Q: What does HSEsol give for zinc-blende CdTe [F-43m]?
A: The cell volume per atom is 34.0 A^3/atom.
In the lab, it shows a volume of 34.01 Å³/atom (diffraction).

Q: What does r2SCAN+rVV10 give for CsZnFeSe₃ [Ama2]?
A: The calculated band-gap energy is 1.16 eV.

Q: What does r2SCAN+rVV10 give for Cs₂Zn₃TeS₃ [Cc]?
A: The ΔHf is -1.08 eV per atom.

Task: estimate the r2SCAN+U result for FeGe₃O₈ [P2/m].
Answer: net magnetization 0.00 μB per atom